Benchmark for LaAlSi2 (P-3m1)

Lattice constant a. Calculations give 4.171 Å with DFT-r2SCAN and 4.154 Å with DFT-PBEsol. Experiment gives 4.196 Å (diffraction).

Lattice constant c. Calculations give 11.29 Å with DFT-PBEsol and 11.54 Å with DFT-r2SCAN. Experiment gives 11.437 Å (diffraction).

Volume. Calculations give 21.45 Å³/atom with HISS, 21.6 Å³/atom with SevenNet-l3i5 (machine-learned potential), 21.81 Å³/atom with rev-vdW-DF2, 20.93 Å³/atom with SG4, 21.63 Å³/atom with MACE-MPA-0 (machine-learned potential), 21.57 Å³/atom with r2SCAN+rVV10, 21.53 Å³/atom with DFT-HSE06, 21.74 Å³/atom with DFT-r2SCAN, 21.76 Å³/atom with DFT-PBE, 22.02 Å³/atom with optPBE-vdW, 21.8 Å³/atom with PET-MAD-S 1.6 (machine-learned potential), 21.09 Å³/atom with DFT-PBEsol and 21.55 Å³/atom with the RPA on the volume (on r2SCAN's orbitals). Measurements give 21.80 Å³/atom (diffraction).